formula, symmetry, system, method, remark, ω_max(Γ) [cm^-1], measured
scandium yttrium selenide (ScYSe₃), No. 11, -, DFT-PBEsol, without LO-TO splitting, 290, -
UCd2O5, C2/c, -, DFT-r2SCAN, without LO-TO splitting, 719, -
barium copper gold antimonide (Ba₄CuAuSb₂), No. 123, -, BEEF-vdW, without LO-TO splitting, 106, -
C18H10Br2N2O4, P21/c, at 0.5 GPa, r2SCAN+D3(BJ), doubtful: the cell's symmetry or starting geometry may have kept it from a lower structure; without LO-TO splitting, 3218, -
Cu2Bi2ZrO4SeS, Cmcm, -, MACE-MPA-0 (machine-learned potential), without LO-TO splitting, 587, -
Au2HgSiS3Se, Cm, -, DFT-r2SCAN, without LO-TO splitting, 505, -
Mg-Ni-Cd compound Mg₂NiCd, No. 225, -, HSE12s, without LO-TO splitting, 257, -
gold gallium sulfide (AuGaS₂), No. 122, -, PET-MAD-S 1.6+D3(BJ) (machine-learned potential), without LO-TO splitting, 363, -
C₂₈H₁₈N₂O₂, No. 14, at 3 GPa, MACE-MPA-0+D3(BJ) (machine-learned potential), doubtful: it relaxed to a cell whose proportions differ from the given one's by over 8%; without LO-TO splitting, 3259, "C28H18N2O2 (P21/c) at ambient pressure: highest zone-centre phonon = 3376 cm⁻¹ (powder, infrared absorption in KBr)"
Ti-Al compound Ti₂Al₃, No. 139, -, DFT-PBEsol, without LO-TO splitting, 315, -
Ta3W6Mo2, C2/m, -, PET-OMat-S (machine-learned potential), without LO-TO splitting, 228, -
Nb2VW, P4/mmm, -, HSE12s, without LO-TO splitting, 267, -